AsSb3Se2Te4 in R3m
functional: PBE+D3(BJ)
volume: 28.5 Å3/atom

Cd3SSeTe in #156
functional: Stillinger-Weber (force field)
volume: 28.6 Å3/atom

InP in R-3m, at 12 GPa
functional: GFN1-xTB (tight binding)
volume: 23.7 Å3/atom
experimental value: InP (F-43m) at ambient pressure: volume 25.27 Å³/atom (diffraction)

MgZn5O6 in #8, -1.6% biaxial strain parallel to (001)
functional: rigid-ion Morse (force field)
volume: 11.5 Å3/atom

LaNi3 in R-3m, -2% uniaxial strain along [1-100]
functional: PBEsol
volume: 14.5 Å3/atom
experimental value: unstrained LaNi3 (R-3m): volume 15.56 Å³/atom (diffraction)

NiAs-type MnSb in P63/mmc, spins alternating (10-10) planes
functional: PBE
volume: 19.5 Å3/atom
experimental value: MnSb (P63/mmc): volume 21.57 Å³/atom (diffraction)

LiCaAlF6 (LiCAF) in #163
functional: SevenNet-0 (machine-learned potential)
volume: 12.1 Å3/atom
experimental value: volume 11.63 Å³/atom (diffraction)

MgV2O6 in C2/m
functional: PBE
volume: 13.7 Å3/atom

defect chalcopyrite zinc thiogallate
functional: PBEsol
volume: 20.4 Å3/atom

YSc2In3N6 in #5
functional: PBEsol
volume: 12.4 Å3/atom

SnSi2Ge3 in #156, +1% biaxial strain parallel to (0001)
functional: r2SCAN
volume: 24.0 Å3/atom

MgSnO3 (magnesium metastannate) in #8
functional: MACE-MPA-0 (machine-learned potential)
volume: 12.2 Å3/atom

Bi4PO4Cl in C2/m
functional: SevenNet-l3i5 (machine-learned potential)
volume: 19.5 Å3/atom

Mg14AlSb in #187
functional: PBE
volume: 22.5 Å3/atom

MgMn3Se4 in P-4m2
functional: SevenNet-0 (machine-learned potential)
volume: 26.5 Å3/atom

SnSi2GeO8 in #2
functional: rigid-ion Morse (force field)
volume: 9.5 Å3/atom